Simulation summary

[r2SCAN+rVV10, corrected for spin-orbit coupling] Nd3Te4 (I-43d): formation energy from the elements = -1.68 eV/atom
[PBEsol] β-pyrochlore CsOs2O6: formation energy from the elements = -1.31 eV/atom
[revPBE+D3] (NH4)6Sb4(SO4)3F12 (P3): formation energy from the elements = -1.20 eV/atom
[r²SCAN] Ba3MgSb2O9 (P63/mmc): formation energy from the elements = -2.53 eV/atom
[LDA] Cs2AgBiBr6 (Fm-3m): formation energy from the elements = -1.12 eV/atom
[r2SCAN+rVV10] orthorhombic LuFeO3 (Pnma): formation energy from the elements = -2.84 eV/atom
[r2SCANh] β-K2SO4: formation energy from the elements = -2.06 eV/atom; vs measured: formation enthalpy -342.66 kcal/mol (II, 298 K)
[r2SCAN+rVV10, corrected for spin-orbit coupling] FeSi-type OsSi (P213): formation energy from the elements = -0.33 eV/atom; vs measured: formation enthalpy -0.338 eV/atom (298 K)
[r²SCAN] Ti2GaN MAX phase: formation energy from the elements = -1.33 eV/atom
[MS2] NiSO4 (Cmcm): formation energy from the elements = -1.31 eV/atom; vs measured: formation enthalpy -873.2 kJ/mol (orthorhombic, 298 K)
[HSEsol] B2 HfRh: formation energy from the elements = -0.98 eV/atom; vs measured: formation enthalpy -191.6 kJ/mol, or -0.9929 eV/atom (experimental value quoted from Topor and Kleppa)
[PBEsol] CrF2 (P21/c): formation energy from the elements = -2.12 eV/atom; vs measured: formation enthalpy -2.62 eV/atom (298 K)
[SCAN] C14 LaOs2: formation energy from the elements = -0.11 eV/atom
[revTPSS] KSi2P3 (C2/c): formation energy from the elements = -0.39 eV/atom
[BLYP] YAg2 (I4/mmm): formation energy from the elements = -0.40 eV/atom; vs measured: formation enthalpy -79.8 kJ/mol (high-temperature direct synthesis calorimetry)
[rVV10] full-Heusler Ni2MnSn: formation energy from the elements = -0.10 eV/atom; vs measured: formation enthalpy -119 kJ/mol (give or take 0.03, by high-temperature direct reaction calorimetry)
[PBE] V5Ge3 (I4/mcm): formation energy from the elements = -0.37 eV/atom; vs measured: formation enthalpy -331.8 kJ/mol (tetragonal, 298 K)
[PBEsol] Cs2SnI6 double perovskite: formation energy from the elements = -0.92 eV/atom
[r2SCAN0] C15 ZrCo2 (Fd-3m): formation energy from the elements = -0.23 eV/atom; vs measured: formation enthalpy -107 kJ/mol (298 K, direct synthesis calorimetry)
[BEEF-vdW] K3Nb2AsSe11 (Cc): formation energy from the elements = -0.74 eV/atom
[optB88-vdW] sulvanite Cu3NbS4: formation energy from the elements = -0.65 eV/atom
[r2SCAN+D3] YCo3B2 (P6/mmm): formation energy from the elements = -0.43 eV/atom
[MS2] Rh2O3 (R-3c): formation energy from the elements = -0.94 eV/atom; vs measured: Rh2O3 (phase not stated): formation enthalpy -91.5 kcal/mol, or -0.794 eV/atom (298 K)
[AM05] monoclinic TlGaSe2 (remark: it relaxed far from the starting structure): formation energy from the elements = -0.55 eV/atom
[PBEsol] LaPt (Cmcm): formation energy from the elements = -1.10 eV/atom; vs measured: formation enthalpy -199 kJ/mol (298 K, high temperature calorimetry)
[SCAN] Tl3CuNb2Se12 (P21/c): formation energy from the elements = -0.51 eV/atom
[PBEsol] D024 TiPd3 (P63/mmc): formation energy from the elements = -0.68 eV/atom; vs measured: formation enthalpy -260 kJ/mol (powder, direct synthesis calorimetry)
[revPBE+D3] K2NiF4-type Sr2RuO4: formation energy from the elements = -2.09 eV/atom
[revTPSS] γ-CsPbI3 (Pnma): formation energy from the elements = -1.06 eV/atom; vs measured: formation enthalpy -538.9 kJ/mol, or -1.117 eV/atom (solution calorimetry in DMSO)
[r2SCAN+rVV10] MnGeP2 (I-42d): formation energy from the elements = -0.26 eV/atom
[HSE06] KTaO3 (Pm-3m): formation energy from the elements = -2.74 eV/atom; vs measured: formation enthalpy -1408 kJ/mol (perovskite, powder, calorimetry)
[r²SCAN] monoclinic Nd2Ti2O7 (P21): formation energy from the elements = -3.60 eV/atom